- orthorhombic Al5Ni (Cmmm): SevenNet-0 (machine-learned potential) formation energy -0.1 eV/atom
- L11 PtCo (R-3m), (11-20) slab, 8.1 Å thick film: MEAM (force field) surface energy 2.3 J/m2
- wurtzite GaP (P6_3mc): HSE06@PBE computed band gap 2.2 eV; vs expt.: GaP (P63mc): band gap = 2.19 eV (nanostructure, film, 10 K, photoluminescence excitation)
- monoclinic HfSSe (C2/m), sheet, 2-layer-thick film: DFT-LDA mean electron effective mass 0.33 m_e
- tetragonal Mo2PbCaO8 (I-4), Nb(Mo) center (site 1 of 2), 1 of 4 replaced: r2SCAN+rVV10 substitution energy -0.5 eV
- monoclinic VNbO5 (Cm), (010) slab, 7.4 Å thick film: r2SCAN meta-GGA electron affinity 5.0 eV
- GaCsS2-mC16, (001) slab, 13.8 Å thick film: PBE+D3(BJ) ionization energy 5.2 eV
- ZnMg2, (001) film, thickness ≈ 14 Å, In substituted for the outermost Mg: DFT-LDA work function 4.2 eV
- Ti3MoN2 (Imm2), (010) surface, 4.1 Å film: GGA-PBEsol computed band gap 0.0 eV
- SnGeSiN4 (Cm), neutral Ge vacancy (6-fold site), 28-atom cell: GGA-PBE computed widest gap near the Fermi level 0.710 eV, computed gap between filled and empty levels 0.000 eV
- monoclinic PdSeS (P2_1/c): GGA-PBEsol volume 20 Å³/atom
- trigonal CrTi2N3 (P-3m1), (10-10) slab, 5.1 Å thick film: GGA-PBEsol net magnetic moment 0.1 μB/atom